DFT results

Formula & Symmetry & Case & experiment & Theory & B0 [GPa] \\
\hline
ScInN2 & R-3m & - & - & DFT-PBE & 179 \\
LiTiO2 & P4/mmm & - & - & DFT-PBEsol & 210 \\
InGaAl2P4 & P-4m2 & - & - & MACE-MPA-0+D3(BJ) (machine-learned potential) & 90 \\
anatase (titania) & - & - & bulk modulus = 179 GPa (anatase, K' refined as 4.5, high-pressure X-ray diffraction) & Buckingham (force field) & 176 \\
LaAlInN3 & P3m1 & - & - & PET-MAD-S 1.6 (machine-learned potential) & 162 \\
zinc blende Si0.5Ge0.5 & - & - & - & DFT-PBEsol & 82 \\
ordered ZnS0.5Te0.5 & P3m1 & - & - & PET-OMat-S+D3(BJ) (machine-learned potential) & 59 \\
ordered ZnS0.5Se0.25Te0.25 & P3m1 & - & - & MACE-MPA-0 (machine-learned potential) & 54 \\
CuGaBTe4 & I-4 & - & - & AM05 & 40 \\
WMoSe2Te2 & P-6m2 & - & - & rev-vdW-DF2 & 46 \\
NbSi3C4 & P3m1 & - & - & GFN1-xTB (tight binding) & 171 \\
MgAg2Cd & Fm-3m & - & - & vdW-DF-C09 & 86 \\
Cd5Zn2SSe6 & R3m & - & - & MACE-MPA-0 (machine-learned potential) & 45 \\
B2 MgAg & Pm-3m & - & bulk modulus = 66.2 GPa (single crystal, 250 K, adiabatic) & DFT (r2SCAN) & 71 \\
Cd2ZnS3 & P3m1 & - & - & DFT (LDA) & 69 \\
ordered CdS0.25Te0.75 & Pmm2 & in the unit cell of Hg4STe3 & - & DFT-PBEsol & 42 \\
Al12P6BiSb4As & Cm & - & - & MACE-MPA-0 (machine-learned potential) & 70 \\
PbTiCl6 & R3 & - & - & PBE+D3(BJ) & 14 \\
Y2GeMoS8 & I-4m2 & - & - & PET-OMat-S (machine-learned potential) & 49 \\
Zr3Ge3N8 & R3 & - & - & PET-OMat-S (machine-learned potential) & 117 \\
cubic MoC & Fm-3m & - & - & DFT-PBE & 335 \\
ScInO3 & R32 & - & - & MACE-MPA-0 (machine-learned potential) & 160 \\
Rb4HCl3 & Imma & - & - & PET-OMat-S (machine-learned potential) & 13 \\
calcium titanium oxide (CaTiO3) & Pm-3m & in the unit cell of SrTiO3 & CaTiO3 (GdFeO3-type perovskite, Pnma): bulk modulus = 171 GPa (isothermal, from high-pressure compression) & DFT-PBEsol & 159 \\